Compound, Space group, Case, lab value, Functional, Result
InGa3N3Sb, P3m1, -, -, rev-vdW-DF2, lattice constant a 3.202 Å; lattice constant c 14.39 Å; density 6.337 g/cm³; mean distance to the nearest neighbour 2.089 Å; shortest distance from In to its first shell of neighbours 2.250 Å; longest distance from In to its first shell of neighbours 2.250 Å
V2SiN2S2, P-6m2, -2.4% biaxial strain in the (0001) plane, -, PBE, lattice constant a 2.948 Å; lattice constant c 10.46 Å; density 4.686 g/cm³; mean distance to the nearest neighbour 2.053 Å; shortest distance from N to its first shell of neighbours 1.702 Å; longest distance from N to its first shell of neighbours 2.138 Å
CdGeS2, I4/mcm, -, -, rev-vdW-DF2, lattice constant a 8.407 Å; lattice constant c 5.867 Å; density 3.991 g/cm³; mean distance to the nearest neighbour 2.449 Å; shortest distance from Ge to its first shell of neighbours 2.288 Å; longest distance from Ge to its first shell of neighbours 2.288 Å
Sn4S3Se, Cmmm, +1.5% biaxial strain in the (001) plane, -, PBEsol, lattice constant a 8.313 Å; lattice constant b 11.76 Å; lattice constant c 4.053 Å; density 5.447 g/cm³; mean distance to the nearest neighbour 2.892 Å; shortest distance from S to its first shell of neighbours 2.860 Å
CdTiH3F3, Pmmm, +1.2% uniaxial strain along [010], -, PBEsol, lattice constant a 3.638 Å; lattice constant b 3.866 Å; lattice constant c 8.629 Å; density 3.015 g/cm³; mean distance to the nearest neighbour 1.849 Å; shortest distance from Cd to its first shell of neighbours 1.819 Å
Al2SbBr, Cm, -, -, PBE+D3(BJ), lattice constant a 16.27 Å; lattice constant b 4.241 Å; lattice constant c 10.17 Å; density 3.822 g/cm³; mean distance to the nearest neighbour 2.583 Å; β of the conventional cell 108.3 °
α-quartz SiO2, -, -1% biaxial strain in the (0001) plane, "unstrained SiO2 (low quartz (α-quartz), P3121): a = 4.913 Å; unstrained SiO2 (β-quartz (low-temperature form, trigonal), P3121): density = 2.65 g/cm³ (293 K)", PBEsol, lattice constant a 4.898 Å; lattice constant c 5.452 Å; density 2.643 g/cm³; mean distance to the nearest neighbour 1.620 Å; shortest distance from Si to its first shell of neighbours 1.620 Å; longest distance from Si to its first shell of neighbours 1.624 Å
K2Ge2Se5, P21/m, -, "a = 10.202, b = 11.544, c = 9.806 Å (on the paper's own axes); K2Ge2Se5 (monoclinic, second modification): density = 3.669 g/cm³ (100 K, X-ray density)", PBE, lattice constant a 10.05 Å; lattice constant b 12.02 Å; lattice constant c 10.32 Å; density 3.294 g/cm³; mean distance to the nearest neighbour 2.568 Å; β of the conventional cell 90.87 °
PtPdNi2Si4, Pm, +1.2% biaxial strain in the (001) plane, -, PBE, lattice constant a 5.473 Å; lattice constant b 3.490 Å; lattice constant c 5.807 Å; density 7.954 g/cm³; mean distance to the nearest neighbour 2.345 Å; shortest distance from Ni to its first shell of neighbours 2.319 Å
Cu7Zn, P2/m, +1.6% biaxial strain in the (001) plane, -, PBE, lattice constant a 4.537 Å; lattice constant b 2.644 Å; lattice constant c 8.486 Å; density 8.464 g/cm³; mean distance to the nearest neighbour 2.570 Å; shortest distance from Cu to its first shell of neighbours 2.558 Å
Ta2W2CN3, Imm2, +1.2% uniaxial strain along [100], -, r2SCAN, lattice constant a 2.968 Å; lattice constant b 11.42 Å; lattice constant c 5.042 Å; density 15.23 g/cm³; mean distance to the nearest neighbour 2.195 Å; shortest distance from C to its first shell of neighbours 2.180 Å
HfSeS, P-3m1, -, a = 3.694 Å (CdI2 type), PBE+D3(BJ), lattice constant a 3.654 Å; lattice constant c 11.85 Å; density 7.019 g/cm³; mean distance to the nearest neighbour 2.601 Å